Computed values

Task: estimate the optB88-vdW result for BaAuInAs₂ (P3m1) (+3% uniaxial deformation along [0001]).
Answer: volume 29.6 Å³/atom

Task: estimate the PET-MAD-S 1.6 (machine-learned potential) result for NaAuBr3 (C2/m).
Answer: volume 29.8 Å³/atom

Q: What does r²SCAN give for Ba2TiTaO6 (P4/mmm)?
A: The volume is 13.3 Å³/atom.

Task: estimate the r²SCAN result for HfTa₃CN₃ (Amm2).
Answer: volume 11.0 Å³/atom

Task: estimate the r²SCAN result for GaIn₄P₄As (R3m).
Answer: volume 25.2 Å³/atom

Task: estimate the PET-OMAD-S (machine-learned potential) result for TiGeSi₂O₈ (P3m1) (under an applied pressure of 5 GPa).
Answer: volume 18.9 Å³/atom

Q: What does PBEsol give for Na₄H₃F (Pm-3m)?
A: The volume is 13.4 Å³/atom.

Task: estimate the PET-OMAD-S (machine-learned potential) result for FeB-type YNi (Pnma) (at 2.5 GPa).
Answer: volume 18.7 Å³/atom
In the lab, YNi (Pnma) at ambient pressure shows a volume of 20.34 Å³/atom (diffraction).

Q: What does PBE+D3(BJ) give for rock-salt LaP (Fm-3m) (+3% (001) biaxial strain)?
A: The volume is 28.4 Å³/atom.
Measurements on unstrained LaP (Fm-3m) find a volume of 27.34 Å³/atom (diffraction).

Task: estimate the vdW-DF result for TaMo₃S₈ (Imm2) (-1% uniaxial deformation along [001]).
Answer: volume 20.1 Å³/atom

Task: estimate the PBE result for orthorhombic W₂C (-2.4% (001) biaxial strain).
Answer: volume 12.3 Å³/atom

Task: estimate the PBE+D3(BJ) result for Hf2Pt2SSe7 (P3m1).
Answer: volume 22.2 Å³/atom

Task: estimate the PBE result for Zr₃InN₄ (Pm-3m).
Answer: volume 12.5 Å³/atom

Task: estimate the PBE result for B2 CuZn.
Answer: volume 13.1 Å³/atom
When it is measured, the volume is 12.77 Å³/atom (diffraction).

Task: estimate the PBE result for CdZnSnO₄ (Pmma).
Answer: volume 13.4 Å³/atom

Task: estimate the GFN1-xTB (tight binding) result for Ge₃Si₇ (Cm) (-1% (100) biaxial strain).
Answer: volume 22.4 Å³/atom

Q: What does PBEsol give for Hf₈C₃N₃ (C2/m) (C2/m-ordered, unlike-pair fraction 67%)?
A: The volume is 13.4 Å³/atom.

Task: estimate the PET-OMat-S (machine-learned potential) result for Y₅Pd₂Bi (I4/mcm).
Answer: volume 26.5 Å³/atom

Q: What does PBE give for AsGa₂AlN₄ (Pm)?
A: The volume is 12.3 Å³/atom.

Task: estimate the PBE+U result for ScIn2Fe3O9 (Cmc21).
Answer: volume 12.0 Å³/atom

Q: What does PBEsol give for Co₃Pd₂Ge₂Si₃ (Cmmm) (under an applied pressure of 4 GPa)?
A: The volume is 12.6 Å³/atom.

Task: estimate the rev-vdW-DF2 result for alpha-PbO (P4/nmm).
Answer: volume 22.2 Å³/atom
When it is measured, the volume is 19.64 Å³/atom (diffraction).

Task: estimate the optB88-vdW result for SnGe7Te8 (Cm).
Answer: volume 30.3 Å³/atom

Task: estimate the PET-MAD-S 1.6 (machine-learned potential) result for Pt₂CuAl (P4/mmm) (+1% (100) biaxial strain).
Answer: volume 14.0 Å³/atom

Q: What does PBE give for BaCaZr2O6 (P4/mmm)?
A: The volume is 14.7 Å³/atom.

Q: What does PET-MAD-S 1.6 (machine-learned potential) give for TaNbN2 (P3m1)?
A: The volume is 13.0 Å³/atom.

Q: What does MACE-MPA-0 (machine-learned potential) give for L12 Pd3Sn (Pm-3m)?
A: The volume is 16.7 Å³/atom.
As measured, it has a volume of 15.61 Å³/atom (diffraction).

Task: estimate the GFN1-xTB (tight binding) result for Pb₄SSe₂Te (Cm).
Answer: volume 26.2 Å³/atom

Q: What does PBEsol give for PdAuIn8 (C222)?
A: The volume is 23.7 Å³/atom.

Task: estimate the PBE+D3(BJ) result for GaAlSe₃ (Pmn2₁).
Answer: volume 25.8 Å³/atom

Q: What does PBE give for TlGaSeTe (Fmmm) (+2% uniaxial strain along [100])?
A: The volume is 30.4 Å³/atom.

Q: What does PET-MAD-S 1.6+D3(BJ) (machine-learned potential) give for W4S7Se (Pm) (-0.5% uniaxial strain along [010])?
A: The volume is 18.3 Å³/atom.